Computed values

At the hybrid DFT (HSE06) level, Zn3Te2Se (Cc, no. 9) shows a calculated lowest direct bandgap of 2.23 eV.
At the hybrid DFT (HSE06) level, Ag2HgSnTe4 (I-4) shows a calculated lowest direct bandgap of 0.50 eV and a calculated fundamental gap including spin–orbit effects of 0.24 eV.
At the hybrid DFT (HSE06) level, Ag2SnTe2S (Cmc21) shows a calculated lowest direct bandgap of 0.66 eV and a calculated fundamental gap including spin–orbit effects of 0.50 eV.
According to hybrid DFT (HSE06), Li4VO4F (Cc, no. 9) has a calculated lowest direct bandgap of 5.81 eV.
According to hybrid DFT (HSE06), potassium thorium sulfide (K2ThS3) (C2/m, no. 12) has a calculated lowest direct bandgap of 3.96 eV.
According to hybrid DFT (HSE06), silver mercury indium telluride (AgHg2InTe4) (I-42m, no. 121) has a calculated lowest direct bandgap of 0.43 eV.
At the hybrid DFT (HSE06) level, kesterite-type Cu2ZnSnSe4 shows a calculated lowest direct bandgap of 0.78 eV. Experiment gives Cu2ZnSnSe4 (I-4) a band gap of 1.0 eV (kesterite, approximate value).
According to hybrid DFT (HSE06), KSbP2S6 (P2_1, no. 4) has a calculated lowest direct bandgap of 3.11 eV. In the lab, it shows an optical gap of 2.9 eV (give or take 0.1, at room temperature, by diffuse reflectance, on a powder).
At the HSE06+D3 level, B2AsP (I-42d) shows a calculated lowest direct bandgap of 2.01 eV, a calculated density of 4.35 g cm⁻³ and an E_hull (compound itself excluded from the hull) of 3 meV atom⁻¹.
At the r²SCAN+rVV10 level, gold sulfide (Au2S3) (C2, no. 5) shows a calculated lowest direct bandgap of 1.44 eV.
According to hybrid DFT (HSE06), MnPdO4 (I41md) has a calculated lowest direct bandgap of 1.59 eV and a calculated fundamental gap including spin–orbit effects of 1.41 eV.
At the hybrid DFT (HSE06) level, calcium beryllium nitride (CaBe2N2) (I4/mcm, no. 140) shows a calculated lowest direct bandgap of 3.83 eV.
According to hybrid DFT (HSE06), Ga4GeAs2Te (I-42m, no. 121) has a calculated lowest direct bandgap of 1.01 eV.
According to hybrid DFT (HSE06), Cs2Zr(BO3)2 (R-3m, no. 166) has a calculated lowest direct bandgap of 5.17 eV.
According to hybrid DFT (HSE06), indium chromium chloride (InCrCl6) (C2, no. 5) has a calculated lowest direct bandgap of 4.34 eV.
At the hybrid DFT (HSE06) level, Zn4SeS3 (P-43m, no. 215) shows a calculated lowest direct bandgap of 3.03 eV and a calculated fundamental gap including spin–orbit effects of 2.97 eV.